Simulation summary

[r²SCAN+rVV10] ScTaO₄ in P2₁/c: bulk modulus K = 217 GPa
[r2SCAN meta-GGA] CsPt₃O₆ in Cmcm: largest atom-resolved magnetic moment = 0.45 μB, magnetization = 0.00 T, magnetic energy difference ΔE = E_other − E_FM (lowest-energy other order) = -4 meV per magnetic atom
[HSE06 hybrid DFT] Ho16Ga31Sb in Cm: ΔE_f = -0.7 eV per atom
[r2SCAN meta-GGA] Mg₄Zr₄Ta₂Mo₆In₂C₉ in C2/m: density ρ = 7.43 g/cc, formation energy ΔE_cp relative to the most competing phases = 33 meV atom⁻¹, cohesive energy = 6.11 eV per atom, D(E_F) = 0.30 per eV per atom
[r2SCAN meta-GGA] Na2Mg2Zr4Ru3 in I4/mmm (remark: the magnetic order is undecided): net magnetization = 0.0 Bohr magnetons per atom
[r²SCAN+U] NaCuO₂ in Cmcm: atomic volume = 13 A^3/atom; vs measured: NaCuO2 (C2/m): volume = 11.44 Å³/atom (diffraction)
[r2SCAN meta-GGA] SnGeF6 in R-3, no spin: ΔE_f = -2.4 eV per atom
[r2SCAN meta-GGA] Al₂(B₃O₇)(OH) in Pnma: atomic volume = 12 A^3/atom; vs measured: volume = 12.45 Å³/atom (293 K, diffraction)